crystal	space group	case	observed	method	remark	E_f [eV atom⁻¹]
O3-type CrNaS2	-	-	-	PBE	-	-0.95
ordered InSe0.75S0.25	P3m1	-	-	PBE+D2	doubtful: it includes the strain energy of another functional's geometry	-0.32
TaSbO5	Cmmm	-	-	PBE	-	-1.97
Al2GaLuS6	R3	-	-	PET-MAD-S 1.6 (machine-learned potential)	-	-1.31
ordered GeS0.5Se1.5	C2	-	-	r2SCAN	-	-0.33
In2Fe3AlO9	Cmcm	-	-	PBE+U	-	-2.03
SiNb2N3	P-3m1	-	-	PET-OMat-S (machine-learned potential)	-	-0.68
ordered Si0.5Ge2.5P4	Pm	-	-	PET-OMat-S (machine-learned potential)	-	0.19
defect stannite In2ZnSe4	-	-	-	PBE+D4	-	-0.57
CdSnPbSe3	I4mm	-	-	PET-OMAD-S (machine-learned potential)	-	-0.47
PtSi	P63/mmc	-	PtSi (Pnma): formation enthalpy -120 kJ/mol (298.15 K)	PET-OMAD-S (machine-learned potential)	-	-0.62
cubic Pb2MgTeO6	-	-	-	TPSS	-	-1.55
Sr2HfNbO6	P4/mmm	-	-	PBEsol	-	-3.20
NbPt3S4Se4	P3m1	-	-	SevenNet-0 (machine-learned potential)	doubtful: it includes the strain energy of another functional's geometry	-0.42
Ca4ZnBi	P4mm	-	-	PBE	-	-0.41
RuHfP	P-62m	-	-	r2SCAN	doubtful: it includes the strain energy of another functional's geometry	-1.15
ZnCu3	Pmmm	-	ZnCu3 (phase not stated): formation enthalpy -30.1 kJ/mol (298 K)	PBEsol	-	-0.06
Ga3IrEu2	P6_3/mmc	-	-	PBE+U	-	-0.56
RuHfSr2O6	P4/mcc	-	-	PBEsol	doubtful: it includes the strain energy of another functional's geometry	-2.69
Al4NiPtRu2	Pm	-	-	PBEsol	doubtful: it includes the strain energy of another functional's geometry	-0.42
Pd2LiBi	Fm-3m	-	-	PBE	-	-0.43
ilmenite-type MnZnO3	-	-	-	PBEsol	-	-1.68
ordered PtGe0.5Si0.5	P2_1/m	-	-	PBE	-	-0.55
V2S5	I4/mmm	-	-	r2SCAN	doubtful: it includes the strain energy of another functional's geometry	-0.44
TiSnBa2O6	P4mm	initially P4mm	-	LDA	doubtful: it includes the strain energy of another functional's geometry	-3.02
SnMgN2	P-6m2	-	-	PET-OMat-S (machine-learned potential)	-	-0.24
Bi4Se3Te3	Pm	-	-	LDA	doubtful: it includes the strain energy of another functional's geometry	-0.20
Ge2Si3C3Sn2	R3m	-	-	MACE-MPA-0 (machine-learned potential)	-	0.43
Al7Rh3NbW	P312	-	-	PBEsol	doubtful: it includes the strain energy of another functional's geometry	-0.33
Ca4AsI5	I4/mmm	-	-	PBE+D3(BJ)	-	-1.69
Ba2GeO4	Pnma	-	-	r2SCAN	-	-2.72
In4CdZnSe8	C2	-	-	PBE	doubtful: it includes the strain energy of another functional's geometry	-0.57